## tetragonal ordered In0.5Al0.5N (I-42d, #122), neutral interstitial O (O(i)), 32-site supercell
HSE06@PBE results
calculated widest gap near the Fermi level: 2.407 eV
calculated gap between filled and empty levels: 2.407 eV
measured: In0.5Al0.5N (alloy, wurtzite, P63mc): optical gap = 2.56 eV (film, sputtered on sapphire, degenerate n-type 10^20-10^21 cm-3, Burstein-Moss shifted)

## trigonal Ga2Al4PAs5 (P3m1, #156), neutral Al monovacancy (V(Al)) (site 4 of 4), 36-site supercell
DFT (r2SCAN) results
remark: doubtful
calculated widest gap near the Fermi level: 0.993 eV

## Li2TaNbO6 (R3), Pb substituting for Li (site 1 of 2), 1 in 8
DFT (PBEsol) results
calculated widest gap near the Fermi level: 3.301 eV
calculated gap between filled and empty levels: 0.000 eV

## PbCdI4 (P3m1), In substituting for Cd, 1 in 4
DFT (LDA) results
remark: doubtful: the moment doesn't fit the electron count, so bands are partly filled on this k-mesh
calculated widest gap near the Fermi level: 0.585 eV
calculated gap between filled and empty levels: 0.000 eV

## monoclinic ordered Ge1.5Si1.5N4 (C2, #5)
DFT (LDA) results
calculated widest gap near the Fermi level: 3.055 eV
calculated gap between filled and empty levels: 3.055 eV

## tetragonal ordered Ge2.5Si0.5N4 (I-4, #82), neutral N monovacancy (V(N)) (next to 2 Ge and 1 Si), 28-site supercell
DFT (r2SCAN) results
calculated widest gap near the Fermi level: 0.900 eV
calculated gap between filled and empty levels: 0.330 eV

## trigonal Cs4PdPtC4 (P-3m1, #164)
DFT (PBE) results
calculated widest gap near the Fermi level: 1.472 eV
calculated gap between filled and empty levels: 1.472 eV

## rutile HfO2 (P42/mnm)
HSE06@PBE results
calculated widest gap near the Fermi level: 5.834 eV
calculated gap between filled and empty levels: 5.834 eV
measured: HfO2 (amorphous): band gap = 5.7 eV (electron energy loss spectroscopy)

## cubic BaZrO3 (Pm-3m), N substituting for O, 16.7% N
HSEsol results
calculated widest gap near the Fermi level: 1.968 eV
calculated gap between filled and empty levels: 0.000 eV
net spin moment of the cell: 1 μB
largest spin moment on one atom: 0.614 μB
measured: undoped BaZrO3 (cubic perovskite, Pm-3m): band gap = 4.74 eV (UV-visible transmittance)

## monoclinic LaYTa2O8 (P2, #3)
DFT (PBE) results
calculated widest gap near the Fermi level: 3.910 eV
calculated gap between filled and empty levels: 3.910 eV

## monoclinic BiSb3S2Te4 (Cm, #8)
PBE+D3(BJ) results
calculated widest gap near the Fermi level: 0.407 eV
calculated gap between filled and empty levels: 0.407 eV

## cubic AlN (Fm-3m, #225), C incorporated on the N sublattice (C(N)), doped with 6.25% carbon
PBE0+D3(BJ)-ATM results
calculated widest gap near the Fermi level: 5.275 eV
calculated gap between filled and empty levels: 0.000 eV
largest spin moment on one atom: 0.256 μB
measured: undoped AlN (2H, P63mc): band gap = 6.2 eV (300 K)